Calculated properties

Crystal & Space group & Case & Functional & Volume [Å³ per atom] & lab value \\
\hline
C3NbTiW & No. 156 & - & optB88-vdW & 10.7 & - \\
L12 MnNi3 & No. 221 & under biaxial strain of -0.8% in the (001) plane & optB88-vdW & 11.1 & unstrained MnNi3 (Pm-3m): volume = 11.60 Å³/atom (diffraction) \\